GGA-PBE run on orthorhombic BaPbZr2O6 (space group Pmm2) (remark: doubtful: it includes the strain energy of another functional's geometry) finished: formation energy per atom = -2.97 eV per atom
PBE+D3(BJ) run on hexagonal B4N3P (space group P-6m2) finished: average volume per atom = 10.7 Å³ per atom
r²SCAN run on monoclinic Ga2Al2N3Sb (space group Pm), -2.25% isotropic strain within the (001) plane finished: first-shell N bond distance (max.) = 1.960 Å
PET-MAD-S 1.6 (machine-learned potential) run on orthorhombic CuGaAsCl (space group I212121) finished: average volume per atom = 22.0 Å³ per atom
PET-MAD-S 1.6 (machine-learned potential) run on cubic TlHgCl3 (space group Pm-3m) finished: formation energy per atom = -0.91 eV per atom
GGA-PBE run on ScGaN2 (space group C2/m) finished: mass density = 5.544 g cm⁻³, average nearest-neighbor distance = 2.160 Å, cell parameter a = 13.79 Å, cell length b = 3.119 Å, c = 6.124 Å, ∠(a, c) of the conventional cell = 103.2 °
GGA-PBE run on Cd2SSe (space group P3m1), +2.4% biaxial strain in the (10-10) plane finished: electron band mass = 0.08 m_e
SevenNet-l3i5 (machine-learned potential) run on trigonal Pb3SnTi2O9 (space group P-3m1) finished: bulk modulus B_0 = 121 GPa
GGA-PBEsol run on Sn2Si4C5Ge (space group Cm) finished: shear sound speed (polycrystalline) = 4.342 km/s, elastic Debye temperature θ_D = 601.7 K
rev-vdW-DF2 run on MoReTe4 (space group P-6m2) finished: magnetization M = 0.06 Bohr magnetons per atom
PET-OMat-S (machine-learned potential) run on SrTiO2Se (space group Pmm2), at 7.5 GPa (remark: without LO-TO splitting) finished: top zone-centre optical mode = 733 1/cm
GW (G0W0@PBE) run on cubic CaSe (space group Fm-3m) finished: theoretical bandgap energy = 3.52 eV; vs expt.: band gap 3.85 eV
r²SCAN run on tetragonal Sr2ScBiO6 (space group P4/mmm), lattice fixed to that of Sr2ScNbO6 (remark: doubtful: the gap is so narrow that the bands may be crossed or inverted) finished: theoretical lowest direct bandgap = 0.177 eV
WC run on antiperovskite Co3SnC (space group Pm-3m), +2.4% biaxial strain in the (001) plane finished: average volume per atom = 11.4 Å³ per atom
PET-MAD-S 1.6 (machine-learned potential) run on NbAl5 (space group P6322), +0.8% uniaxial strain along [0001] (remark: without LO-TO splitting) finished: top zone-centre optical mode = 354 1/cm
LDA run on tetragonal SrAl2TiO6 (space group P4/mmm) (remark: doubtful: it includes the strain energy of another functional's geometry) finished: formation energy per atom = -3.17 eV per atom
GGA-PBEsol run on CdZn3S2Te2 (space group Cmm2) finished: harmonic mean of the directional hole effective masses = 0.217 m_e
HSE06@PBE run on ZrGeO4 (space group Cmmm), +2% uniaxial strain along [100] finished: theoretical bandgap energy = 3.16 eV
PET-OMat-S (machine-learned potential) run on ZnCo6P4 (space group P-6m2) (remark: without LO-TO splitting) finished: top zone-centre optical mode = 458 1/cm
MACE-MPA-0 (machine-learned potential) run on rhombohedral ordered Hf0.5Ti0.5S2 (space group R-3m) finished: formation energy per atom = -1.15 eV per atom
LDA run on monoclinic TiNbAl6 (space group C2/m), +2% isotropic strain within the (100) plane finished: average volume per atom = 15.8 Å³ per atom
GGA-PBEsol run on Cd2SeTe (space group P3m1), at 4 GPa finished: lowest q = 0 optical phonon frequency ν_opt (minus sign if imaginary) = 17.43 1/cm
r²SCAN+D3(BJ)-ATM run on monoclinic SnSTe (space group P21/m), +3% isotropic strain within the (010) plane finished: electronic DOS in a window of about ±0.2 eV centered on the Fermi energy = 0.236 states/eV per atom
Stillinger-Weber (force field) run on trigonal ordered ZnS0.5Te0.5 (space group P3m1) finished: lowest q = 0 optical phonon frequency ν_opt (minus sign if imaginary) = 84.84 1/cm
PBE+D3(BJ) run on monoclinic AlCl3 (space group C2/m), +1% isotropic strain within the (001) plane finished: average volume per atom = 22.6 Å³ per atom; vs expt.: unstrained AlCl3 (C2/m): volume 22.09 Å³/atom (diffraction)
GGA-PBE run on cubic Eu2PtAu (space group Fm-3m) (remark: doubtful) finished: electronic DOS in a window of about ±0.2 eV centered on the Fermi energy = 1.339 states/eV per atom, spin polarisation of the electronic states near the Fermi level = 66.37 %
GFN1-xTB (tight binding) run on orthorhombic ordered Sn0.5Ge0.5 (space group Imm2), uniaxial strain ε = +2.4% along [010] finished: strain energy = 2.812 meV per atom, uniaxial stress (tension positive) = 1.352 GPa
HSE06 run on tetragonal ordered ZnSe0.5Te0.5 (space group P-4m2) finished: theoretical bandgap energy = 1.58 eV; vs expt.: ZnSe0.5Te0.5 (alloy, F-43m): band gap 2.3 eV
LDA run on rhombohedral InSbSe3 (space group R3m), under biaxial strain of +1.5% in the (0001) plane, other dimensions fixed finished: harmonic mean of the directional hole effective masses = 0.326 m_e, strain energy = 4.277 meV per atom, average in-plane normal stress (+ tensile, − compressive) = 1.838 GPa
GGA-PBEsol run on YSc2In2N5 (space group Immm), +2% biaxial strain in the (100) plane finished: average volume per atom = 12.8 Å³ per atom
GGA-PBE run on trigonal ordered W0.5Mo0.5N (space group P3m1), uniaxial [11-20] strain of +1%, laterally clamped finished: theoretical bandgap energy = 0.00 eV
PET-OMat-S (machine-learned potential) run on trigonal Zn6SeS2Te3 (space group P31m), +1.6% isotropic strain within the (0001) plane finished: strain energy = 4.251 meV per atom, average in-plane normal stress (+ tensile, − compressive) = 1.625 GPa